Calculations on Ba3Ta2S7 [I4/mmm] with r2SCAN+rVV10 yield a G-modulus of 40.5 GPa, a tensile modulus of 104 GPa, a Poisson's coefficient ν of 0.28, a mass per unit volume of 5.66 g/cm3, a bulk modulus B of 80.3 GPa and a universal anisotropy index (5G_V/GR + KV/KR − 6) of 0.55. With r²SCAN, we obtain for BaRhPt2In4 [R-3m, rhombohedral] a G-modulus of 29.8 GPa, a tensile modulus of 78.3 GPa, a Poisson's coefficient ν of 0.31, a mass per unit volume of 9.78 g/cm3, a bulk modulus B of 64.3 GPa and a universal anisotropy index (5G_V/GR + KV/KR − 6) of 3.2. Calculations on Mg2InIrO6 [R3, rhombohedral] with r²SCAN yield a G-modulus of 77.4 GPa, a tensile modulus of 202 GPa, a Poisson's coefficient ν of 0.30, a mass per unit volume of 6.79 g/cm3, a bulk modulus B of 170 GPa and a universal anisotropy index (5G_V/GR + KV/KR − 6) of 0.03. Calculations on Cu3Sn [P6_3/mmc, hexagonal] with r²SCAN yield a G-modulus of 44.2 GPa, a tensile modulus of 118 GPa, a Poisson's coefficient ν of 0.34, a mass per unit volume of 9.14 g/cm3, a bulk modulus B of 122 GPa and a universal anisotropy index (5G_V/GR + KV/KR − 6) of 0.34. Experimentally, Cu3Sn (Pmmn) has a shear modulus of 41.69 GPa (293 K, from Young's modulus and Poisson's ratio measured in compression) and a bulk modulus of 113.8 GPa (ultrasonic pulse-echo). Experimentally, Cu3Sn (phase not stated) has a Young's modulus of 133 GPa (296 K), a Poisson's ratio of 0.299 (298 K) and a density of 8.9 g/cm³ (298 K). With r²SCAN, we obtain for Cu6Zn2Ga [C2/m] a G-modulus of 38.8 GPa, a tensile modulus of 107 GPa, a Poisson's coefficient ν of 0.37, a mass per unit volume of 8.77 g/cm3, a bulk modulus B of 141 GPa and a universal anisotropy index (5G_V/GR + KV/KR − 6) of 6.6. With r²SCAN, we obtain for Ca3Zn2In [Cmmm] a G-modulus of 23.1 GPa, a tensile modulus of 57.4 GPa, a Poisson's coefficient ν of 0.24, a mass per unit volume of 3.93 g/cm3, a bulk modulus B of 37.0 GPa and a universal anisotropy index (5G_V/GR + KV/KR − 6) of 2.0. With r²SCAN, we obtain for FeNi6Au [P4/mmm, tetragonal] a G-modulus of 88.2 GPa, a tensile modulus of 231 GPa, a Poisson's coefficient ν of 0.31, a mass per unit volume of 10.9 g/cm3, a bulk modulus B of 203 GPa and a universal anisotropy index (5G_V/GR + KV/KR − 6) of 0.77. With r2SCAN+U, we obtain for Tutton's salt Cs2Ni(SO4)2·6H2O a G-modulus of 9.9 GPa, a tensile modulus of 26.5 GPa, a Poisson's coefficient ν of 0.34, a mass per unit volume of 2.90 g/cm3, a bulk modulus B of 28.1 GPa and a universal anisotropy index (5G_V/GR + KV/KR − 6) of 0.97.